Calculated properties

* HfWC2 (space group R-3m): LDA (VWN) calculated energy band gap 0.00 eV
* InAlAs2 (space group F-43m): PBE0 calculated energy band gap 2.18 eV
* Au2Te2Se, freestanding sheet: PBE calculated energy band gap 0.00 eV
* Sn4SiGe5 (space group #44): r2SCAN+D3(BJ)-ATM calculated energy band gap 0.00 eV
* MgZnO2 (space group P3m1), P3m1 order with 33% unlike pairs: PBE0@PBE calculated energy band gap 4.15 eV [lab value: Mg0.5Zn0.5O (alloy): band gap 4.5 eV (film)]
* ZrSiO4 (zirconium(IV) silicate) (space group #26): SCAN calculated energy band gap 4.94 eV [lab value: ZrSiO4 (amorphous): band gap 6.0 eV]
* BiSbSeTe2 (space group #8), biaxially strained by -1% in the (001) plane: PBE+D3(BJ) calculated energy band gap 0.16 eV
* HfZrTi2O8 (space group #21), +3% [010] uniaxial strain: HSE06 calculated energy band gap 3.86 eV
* ZnSnS3 (space group #156), starting from the P3m1 structure: revPBE+D3 calculated energy band gap 0.36 eV
* cubic barium zirconium oxide (space group #221), (001) biaxial strain, ε∥ = +4.5%, ε⊥ = 0: GW (G0W0 from PBE) calculated energy band gap 4.16 eV [lab value: unstrained BaZrO3 (perovskite, Pm-3m): band gap 5.0 eV (powder, optical spectroscopy)]
* ScCu3In2O6 (space group #12): PBE calculated energy band gap 1.02 eV
* MoSSe (space group #164), (0001) biaxial strain, ε∥ = -4.5%, ε⊥ = 0: GLLB-SC calculated energy band gap 0.90 eV [lab value: MoSSe (P3m1): optical gap 1.78 eV (film, 1 layer, 0 K, photoluminescence of the neutral exciton)]
* GeSiO4 (space group #150), biaxially strained by -2.4% in the (0001) plane: optB88-vdW calculated energy band gap 3.95 eV
* rhombohedral tungsten(IV) sulfide: PBE0@PBE calculated energy band gap 2.14 eV [lab value: optical gap 2.07 eV (3R)]
* Ge3Si (space group #187), +3% [0001] uniaxial strain: r2SCAN calculated energy band gap 0.22 eV
* CaZnCl4, freestanding sheet: HSEsol calculated energy band gap 5.74 eV
* GaAlO3 (space group R-3), -0.8% biaxial strain in the (0001) plane: HSE06@PBE calculated energy band gap 5.67 eV [lab value: GaAlO3 (alloy, R-3c): band gap 6.45 eV (film, XPS energy-loss onset)]
* GaAl2P3 (space group #156), keeping the GaAl2As3 lattice: PBE0@PBE calculated energy band gap 2.68 eV
* Sc2YInO6 (space group #146): LDA calculated energy band gap 3.76 eV
* Rb12IClBr10 (space group C2/m), at 3 GPa: AM05 calculated energy band gap 4.36 eV
* InAlN2 (space group #166), biaxially strained by +1% in the (0001) plane: HSE06@PBE calculated energy band gap 2.85 eV [lab value: Al0.5In0.5N (alloy, wurtzite, P63mc): optical gap 2.56 eV (film, sputtered on sapphire, degenerate n-type 10^20-10^21 cm-3, Burstein-Moss shifted)]
* GeSi3O8 (space group #81): HSE06@PBE calculated energy band gap 7.20 eV
* HfZrO4 (hafnium zirconate) (space group #65), -1.6% [001] uniaxial strain: HSE06@PBE calculated energy band gap 5.59 eV
* LaCuOS (lanthanum copper oxysulfide) (space group #129), +3% strain along [110], no Poisson relaxation: PBEsol calculated energy band gap 1.55 eV [lab value: unstrained LaCuOS (ZrCuSiAs type, P4/nmm): band gap 3.1 eV]
* Hf3ZrN2 (space group #38), at 10 GPa: PBEsol calculated energy band gap 0.00 eV
* SnSi5C6 (space group P3m1), -2% uniaxial strain along [0001]: revPBE+D3(BJ) calculated energy band gap 1.04 eV
* SrAl2SnO6 (space group #155), at 12 GPa: PBE0 calculated energy band gap 3.07 eV
* WNbO4 (space group #14): PBE calculated energy band gap 0.00 eV
* antifluorite Li2S (space group Fm-3m): HSE06@PBE calculated energy band gap 4.34 eV
* TaNbO5 (space group #31), biaxially strained by -3% in the (001) plane: PBEsol calculated energy band gap 1.85 eV
* orthorhombic tridymite (silicon(IV) oxide) (space group #20), biaxially strained by +1.5% in the (001) plane: HSE06@PBE calculated energy band gap 7.36 eV [lab value: unstrained SiO2 (quartz, P3121): band gap 9.0 eV (approximate)]
* Mg3ZnS2Se2 (space group #139), +2.25% strain along [100], no Poisson relaxation: PBE calculated energy band gap 0.25 eV